Calculated properties

Sr5Mo5Si6 (Cm) / DFT (PBEsol) / cell volume per atom: 23.2 A^3/atom
monoclinic Cd₂Zn₂Se₃Te (Cm), biaxially strained by -4.5% in the (001) plane / r2SCAN meta-GGA / cell volume per atom: 25.9 A^3/atom
L12 TiAl3 (Pm-3m) / PET-OMat-S (machine-learned potential) / cell volume per atom: 15.8 A^3/atom
orthorhombic Ag₂Tl₂AsCl (Pmn2₁), -1% strain applied along the [001] axis / PET-MAD-S 1.6 (machine-learned potential) / cell volume per atom: 27.9 A^3/atom
trigonal MgAl₂SnO₆ (P3̄m1), biaxially strained by -2% in the (0001) plane / vdW-DF2 / cell volume per atom: 11.9 A^3/atom
rock-salt SnTe (Fm3̄m) / DFT (PBE) / cell volume per atom: 33.0 A^3/atom; vs lab value: volume 31.11 Å³/atom (diffraction)
monoclinic ordered W₀.₅Mo₀.₅Si₂ (P2), biaxially strained by -0.8% in the (010) plane / SevenNet-0 (machine-learned potential) / cell volume per atom: 13.5 A^3/atom
NbReGe2Si2 (Cm), +1% biaxial strain in the (001) plane / MACE-MPA-0 (machine-learned potential) / cell volume per atom: 14.7 A^3/atom
rhombohedral ordered AlSb₀.₅As₀.₅ (R3m), biaxially strained by -2.4% in the (0001) plane / DFT (PBE) / cell volume per atom: 25.9 A^3/atom
tetragonal Al₂Sn (I4/mmm) / DFT (PBE) / cell volume per atom: 20.8 A^3/atom
orthorhombic Ta₂O₅ (Cmmm), biaxially strained by +3% in the (001) plane / PET-MAD-S 1.6 (machine-learned potential) / cell volume per atom: 14.6 A^3/atom; vs lab value: unstrained Ta2O5 (Pmmm): volume 12.73 Å³/atom (diffraction)
Ga2NAs (R3m) / DFT-LDA / cell volume per atom: 16.4 A^3/atom
Ga4Sb3As (P3m1) / PET-MAD-S 1.6 (machine-learned potential) / cell volume per atom: 27.4 A^3/atom
orthorhombic ScB₂N₃ (Cmcm) / r2SCAN+rVV10 / cell volume per atom: 9.2 A^3/atom
orthorhombic Sr₃ZrHfTiO₉ (Amm2), pressurized to 5 GPa / PET-OMAD-S (machine-learned potential) / cell volume per atom: 12.8 A^3/atom
tetragonal KCuO (I4/mmm) / DFT (PBE) / cell volume per atom: 20.6 A^3/atom; vs lab value: volume 19.82 Å³/atom (diffraction)
orthorhombic SiO₂ (Ima2), pressurized to 16 GPa / PBE+D3 / cell volume per atom: 10.8 A^3/atom; vs lab value: SiO2 (P3121) at ambient pressure: volume 12.62 Å³/atom (diffraction)
Mg2Zn2SeTe3 (Fmm2), -0.5% uniaxial strain along [100] / MACE-MPA-0 (machine-learned potential) / cell volume per atom: 30.3 A^3/atom
RbAgI2 (P-3m1), at 1 GPa / r2SCAN meta-GGA / cell volume per atom: 36.1 A^3/atom
ScAlN2 (R-3m) / DFT (PBEsol) / cell volume per atom: 9.8 A^3/atom
monoclinic Ta₃VO₁₀ (Pm), pressurized to 15 GPa / r2SCAN meta-GGA / cell volume per atom: 12.6 A^3/atom
tetragonal ScCu₂ (I4/mmm), pressurized to 15 GPa / PET-OMAD-S (machine-learned potential) / cell volume per atom: 13.0 A^3/atom
Pt3Cu (Pmmm), -1.2% uniaxial strain along [001] / MEAM (force field) / cell volume per atom: 14.4 A^3/atom
rhombohedral Na₃CuI₄ (R3̄m) / DFT (PBE) / cell volume per atom: 31.5 A^3/atom
monoclinic In₂GeSnO₇ (Cm) / DFT (PBEsol) / cell volume per atom: 13.8 A^3/atom
vacancy-ordered double perovskite Cs₂WCl₆ / r2SCAN meta-GGA / cell volume per atom: 30.4 A^3/atom; vs lab value: volume 29.87 Å³/atom (293 K, diffraction)
hexagonal PbSi₂C₃ (P6₃mc) / r2SCAN meta-GGA / cell volume per atom: 12.8 A^3/atom
body-centered tetragonal In / rev-vdW-DF2 / cell volume per atom: 27.0 A^3/atom; vs lab value: volume 26.02 Å³/atom (diffraction)
orthorhombic La₃NiMnO₈ (Cmcm) / PBE+U / cell volume per atom: 15.1 A^3/atom
In4PAs2Sb (Pm), -0.75% biaxial strain in the (001) plane / MACE-MPA-0 (machine-learned potential) / cell volume per atom: 30.1 A^3/atom
trigonal Ba₂TiNbTe₆ (P3̄m1) / DFT (PBEsol) / cell volume per atom: 30.8 A^3/atom
PtPb4 (P4/nbm), -1.5% biaxial strain in the (100) plane / SevenNet-0 (machine-learned potential) / cell volume per atom: 28.3 A^3/atom; vs lab value: unstrained PtPb4 (P4/nbm): volume 26.55 Å³/atom (diffraction)